Simulation summary

crystal, space group, system, theory, remark, result, lab value
Nb3Si, I-4, -, r2SCAN+SOC, -, cell volume per atom 17.0 A^3/atom, Nb3Si (Pm-3m): volume = 18.79 Å³/atom (diffraction)
MoCo, R-3m, -, EAM (force field), not the ground state, cell volume per atom 14.0 A^3/atom, -
ScB3N4, Amm2, "ordered, space group Imm2", B3PW91, -, threshold energy for strong absorption (10 per micrometer) 2.283 eV; reflectivity R(λ = 589 nm) 22.65 %; real part of the complex refractive index at 589 nm 2.816; extinction coefficient at 589 nm 0.031; real part of the complex refractive index at 193 nm 2.553, -
cubic antiperovskite Ba3SnO, -, "ε_[001] = +3%, uniaxial", DFT (LDA), -, strain-induced change in total energy 6.100 meV/atom; longitudinal stress in uniaxial tension (+) or compression (−) 2.086 GPa, -
Ba2NiP2, I4/mmm, -, DFT-PBEsol, -, cell volume per atom 30.1 A^3/atom, -
C12H24N2Te2, P-1, -, r2SCAN+D3(BJ), -, conduction-band effective mass 2.64 mₑ, -
K2CdSiSe4, I-42m, -, DFT-r2SCAN, -, minimum optical phonon frequency ω_min at the Γ point (imaginary modes negative) 36.07 cm⁻¹, -
Cs3Na3As2, P3m1, -, PBE0, -, computed electronic band gap 0.86 eV, -
scandium monotelluride (ScTe), P6_3/mmc, -, GAM, -, density of states N(E) averaged over approximately EF ± 0.2 eV 0.638 states/eV per atom, -
TiPdGe, Pnma, "ε_[001] = +0.5%, uniaxial", DFT-r2SCAN, -, lattice parameter along the a axis 6.395 Å; b lattice parameter 3.837 Å; c-axis lattice parameter 7.592 Å; ρ 8.091 g cm⁻³; mean nearest-neighbor separation 2.527 Å; minimum distance from Ti to its nearest neighbors 2.655 Å, "TiPdGe (Pnma): a = 6.371, b = 3.857, c = 7.537 Å (X-ray diffraction, on the paper's own axes)"
Fe3Ni5, R-3m, -, MEAM (force field), -, minimum optical phonon frequency ω_min at the Γ point (imaginary modes negative) 49.98 cm⁻¹, -
SrPd2GeP, I4mm, -, DFT (LDA), doubtful: it includes the strain energy of another functional's geometry, formation enthalpy -0.83 eV/atom, -
LiAcFeH6, P3m1, "ε_[0001] = -1%, uniaxial", DFT-PBEsol, -, cell volume per atom 9.5 A^3/atom, -
MnPt2PdCo2, P4mm, -, r2SCAN+rVV10, doubtful, mL (most magnetic element) 0.012 μ_B, -
C10H8Br2Cl2As2Pt, P-1, -, rev-vdW-DF2, -, conduction-band effective mass 0.79 mₑ, -
InSc4N5, I4/m, -1.5% (001) biaxial strain, DFT-r2SCAN, -, lattice strain Δd/d0 of the (001) planes 1.018 %, -
La3Pd4Cu4, Immm, -, DFT-r2SCAN, -, d_max from La to its first coordination shell 3.188 Å, -
SrLi2Se2, C2/c, -, DFT-PBEsol, -, hole effective mass (harmonic mean over directions) 0.529 mₑ, -
Ta4MoFe3, I4/mmm, -, DFT-PBEsol, -, ρ 14.15 g cm⁻³; mean nearest-neighbor separation 2.652 Å; lattice parameter along the a axis 4.344 Å; c-axis lattice parameter 24.56 Å; Mo-site bond length averaged over the 8 nearest neighbours 2.680 Å, -
MoMg6, Fm-3m, -, EAM (force field), -, cell volume per atom 23.9 A^3/atom, -
CaLaBiZrO6, R3, -, SevenNet-0 (machine-learned potential), -, bulk modulus K 81 GPa, -
chalcopyrite AgAlS2, I-42d, -2% biaxial strain in the (100) plane, B1WC, -, computed Eg (direct) 3.081 eV, "AgAlS2 (I-42d): band gap = 3.19 eV (the energy of the direct band-edge exciton, at 300 K, by thermoreflectance spectroscopy, on a single crystal)"
RuFe3Ga4, P4/mmm, -, PET-OMat-S (machine-learned potential), -, cell volume per atom 12.9 A^3/atom, -
Mo2RhAg5, Amm2, -, DFT-HSE06, doubtful: it includes the strain energy of another functional's geometry, formation enthalpy 0.67 eV/atom, -
Mg3Cd2ZnSe6, P3m1, -, MACE-MPA-0+D3(BJ) (machine-learned potential), -, bulk modulus K 49 GPa, -
Co, Fm-3m, -, DFT-PBEsol, -, lattice parameter along the a axis 3.470 Å; ρ 9.368 g cm⁻³; mean nearest-neighbor separation 2.454 Å; minimum distance from Co to its nearest neighbors 2.454 Å; d_max from Co to its first coordination shell 2.454 Å, "a = 3.55 Å (fcc, 298 K), density = 8.8 g/cm³ (fcc, 298 K)"
C10H8Br2Cl2Bi2Pt, P-1, -, N12-SX, -, computed electronic band gap 0.46 eV, -
Pb2HgSSe2, I4mm, -, DFT-r2SCAN, -, formation enthalpy -0.45 eV/atom, -
P4Se2S3, C2/c, -, rev-vdW-DF2, doubtful, hole effective mass (harmonic mean over directions) 0.684 mₑ, -
TaCoIr, Pmm2, -, MACE-MPA-0 (machine-learned potential), -, cell volume per atom 14.2 A^3/atom, -
TaV2, Fd-3m, in the TaMo2 lattice, DFT-r2SCAN, -, computed electronic band gap 0.00 eV, "unstrained TaV2 (C-15, Fd-3m): band gap = 0 eV (a metal, no gap)"
MnCo7, P-6m2, -, DFT-PBEsol, doubtful, formation enthalpy 0.02 eV/atom, -